DFT results

Q: What does PET-OMat-S (machine-learned potential) give for zincblende gallium(III) nitride?
A: The average volume per atom is 11.8 Å^3/atom.
As measured, GaN (P63mc) has a volume of 11.52 Å³/atom (diffraction).

Q: What does DFT-LDA give for ZnSiN2 (zinc silicon nitride) in P-6m2, no. 187 (at 6 GPa)?
A: The average volume per atom is 10.7 Å^3/atom.

Task: estimate the r2SCAN meta-GGA result for HfSi2C3 in P3m1, no. 156.
Answer: average volume per atom 12.1 Å^3/atom

Q: What does CHGNet 0.3.0 (machine-learned potential) give for TiRuNi2Si8 in Cmmm (at 12 GPa)?
A: The average volume per atom is 13.4 Å^3/atom.

Task: estimate the DFT (PBEsol) result for VWCO in P3m1.
Answer: average volume per atom 11.3 Å^3/atom

Q: What does DFT (PBEsol) give for InB2Sb3 in P3m1, no. 156?
A: The average volume per atom is 22.2 Å^3/atom.

Q: What does DFT (PBEsol) give for fluorite-type cobalt disilicide in Fm-3m, no. 225 (-2% (001) biaxial strain)?
A: The average volume per atom is 12.3 Å^3/atom.
Measurements on unstrained CoSi2 (Fm-3m) find a volume of 12.87 Å³/atom (diffraction).

Q: What does PBE+D4 give for InTe in P-6m2 (+0.75% biaxial strain in the (0001) plane)?
A: The average volume per atom is 35.8 Å^3/atom.
Experimentally, unstrained InTe (Fm-3m) has a volume of 29.22 Å³/atom (diffraction).

Task: estimate the CHGNet 0.3.0 (machine-learned potential) result for Ba2ScNbO6 in Pmm2, no. 25 (-1.2% (010) biaxial strain).
Answer: average volume per atom 14.4 Å^3/atom

Task: estimate the DFT (PBE) result for Sn7Ge3Si2 in P3m1, no. 156 (-2.4% uniaxial deformation along [1-100]).
Answer: average volume per atom 30.2 Å^3/atom

Q: What does DFT (PBEsol) give for TiHfCN in P4/mmm, no. 123?
A: The average volume per atom is 10.9 Å^3/atom.

Task: estimate the DFT (PBE) result for Mg3Cd3Zn2O8 in Pmm2, no. 25 (-1.5% (001) biaxial strain).
Answer: average volume per atom 11.2 Å^3/atom

Task: estimate the DFT (PBE) result for InCuSe in Cmme, no. 67.
Answer: average volume per atom 32.5 Å^3/atom
Experimentally, InCuSe (F-43m) has a volume of 16.16 Å³/atom (diffraction).

Task: estimate the MACE-MPA-0 (machine-learned potential) result for In4Ga3AlN8 in P-4, no. 81 (+2% (001) biaxial strain).
Answer: average volume per atom 13.7 Å^3/atom

Task: estimate the MACE-MPA-0 (machine-learned potential) result for NaGaO2 (sodium gallate) in P3m1, no. 156.
Answer: average volume per atom 13.7 Å^3/atom
In experiments on NaGaO2 (Pna21), the volume is 13.12 Å³/atom (diffraction).

Q: What does GFN1-xTB (tight binding) give for PbSi5N8 in I-4, no. 82?
A: The average volume per atom is 11.3 Å^3/atom.

Q: What does DFT (PBEsol) give for Zr3V2N5 in Immm, no. 71?
A: The average volume per atom is 10.7 Å^3/atom.

Q: What does PET-OMat-S (machine-learned potential) give for L10 AuCu in P4/mmm, no. 123 (at 4.5 GPa)?
A: The average volume per atom is 14.4 Å^3/atom.
In the lab, AuCu (P4/mmm) at ambient pressure shows a volume of 14.39 Å³/atom (diffraction).

Q: What does DFT-LDA give for MnZnTe2 in R3m, no. 160 (remark: not the ground state)?
A: The average volume per atom is 28.5 Å^3/atom.

Task: estimate the DFT (PBEsol) result for trigonal Te in P3221.
Answer: average volume per atom 31.9 Å^3/atom
Experiment gives it a volume of 33.94 Å³/atom (diffraction).

Task: estimate the PET-MAD-S 1.6 (machine-learned potential) result for Ti2MoPtSi4 in Pm, no. 6.
Answer: average volume per atom 14.9 Å^3/atom

Q: What does PET-OMat-S (machine-learned potential) give for Ga4PbSi in R3m (+1% uniaxial strain along [0001])?
A: The average volume per atom is 22.4 Å^3/atom.

Task: estimate the r2SCAN+SOC result for elpasolite Cs2NaYBr6 in Fm-3m.
Answer: average volume per atom 36.4 Å^3/atom
When it is measured, the volume is 36.12 Å³/atom (diffraction).

Task: estimate the PW91 result for TaSi3C4 in P3m1, no. 156.
Answer: average volume per atom 11.4 Å^3/atom

Q: What does r2SCAN meta-GGA give for TiNbO4 in I-4m2, no. 119?
A: The average volume per atom is 12.4 Å^3/atom.

Q: What does DFT (PBEsol) give for Sn2HfTiO6 in I4mm?
A: The average volume per atom is 13.2 Å^3/atom.

Q: What does rev-vdW-DF2 give for ScZnInO4 in R3m (+1% biaxial strain in the (0001) plane)?
A: The average volume per atom is 13.1 Å^3/atom.

Q: What does DFT (PBEsol) give for GaAlS3 in Cm, no. 8?
A: The average volume per atom is 18.8 Å^3/atom.

Q: What does PBE+U give for Ag3V2CrO6 in C2/m, no. 12?
A: The average volume per atom is 12.8 Å^3/atom.

Task: estimate the MEAM (force field) result for L10 FePt in P4/mmm.
Answer: average volume per atom 13.3 Å^3/atom
As measured, it has a volume of 13.80 Å³/atom (diffraction).

Q: What does PET-OMat-S (machine-learned potential) give for CeB3C3 in R3m?
A: The average volume per atom is 9.7 Å^3/atom.

Q: What does DFT (PBE) give for ErNiSi4 in Pbam, no. 55?
A: The average volume per atom is 17.4 Å^3/atom.